Computed values

Compound & Symmetry & Case & Method & Remark & Theoretical smallest direct gap [eV] & measured \\
\hline
orthorhombic SnSe & #62 & [010] axis strained uniaxially by +1.5% & GW (G0W0@PBE) & - & 0.968 & unstrained SnSe (Pnma): smallest direct gap = 1.3 eV \\
AlBN2 & #156 & biaxially strained by +3% in the (0001) plane & HSE06@PBE & - & 5.986 & - \\
ZrSSe & #156 & [11-20] axis strained uniaxially by +1.2% & GW (G0W0@PBE) & - & 1.885 & - \\
InGa3Se2S2 & #156 & biaxially strained by +1% in the (0001) plane & HSE06@PBE & - & 1.455 & - \\
BaSrTi2O6 & Amm2 & +2.4% biaxial strain in the (001) plane, other dimensions held & HSE06 & - & 3.859 & BaSrTi2O6 (alloy, Pm-3m): smallest direct gap = 3.96 eV (film, optical transmittance) \\
Pb3ZrTi2O9 & #35 & under 5 GPa & PBE & - & 2.593 & - \\
GaSb & - & - & LAK & - & 0.181 & band gap = 0.81 eV (zinc blende, 0 K, low-temperature photoluminescence) \\
MoS2 & - & sheet & PBE+D3(BJ) & - & 1.778 & - \\
W2Se3Te & P3m1 & -3% uniaxial strain along [11-20] & rev-vdW-DF2 & - & 1.315 & - \\
GaAs & - & biaxially strained by +2% in the (110) plane & HSE06@PBE & - & 0.828 & unstrained GaAs (F-43m): band gap = 1.4 eV (300 K) \\
matlockite-type PbFBr & - & - & HSE06@PBE & - & 3.433 & - \\
Sn2GeSeTe2 & P3m1 & -0.5% biaxial strain in the (0001) plane & PBEsol & - & 0.224 & - \\
AlB2N3 & #44 & [010], [001] shear strain component = +2.25% & GW (G0W0@PBEsol) & - & 4.820 & - \\
La2ScAl3O9 & #164 & lattice parameters set to La2YAl3O9 values & r2SCAN & - & 2.556 & - \\
LuCu2InO4 & #164 & - & HSE06 & - & 2.690 & - \\
cubic Rb3Bi & - & [110] axis strained uniaxially by +1.6% & PBEsol & doubtful: the gap is so narrow that the bands may be crossed or inverted & 0.196 & - \\
HfSnO4 & #14 & - & PW91 & - & 1.979 & - \\
La2AlTaO7 & Cmmm & - & HSE06 & - & 1.991 & - \\
CdBeSSe & #156 & - & HSE06@PBE & - & 2.001 & - \\
KLaTi2O6 & #38 & - & r²SCAN+rVV10 & - & 2.915 & - \\
Sr3HfTi2O9 & #164 & - & HSE06 & - & 4.030 & - \\
Mg4STe3 & P-4m2 & +1.5% biaxial strain in the (001) plane, other dimensions held & PBEsol & - & 2.030 & - \\
Zn2Sn3O8 & #186 & - & HSE06@PBE & - & 3.285 & - \\
Zn3GeO4 & #160 & - & HSE06 & - & 2.068 & - \\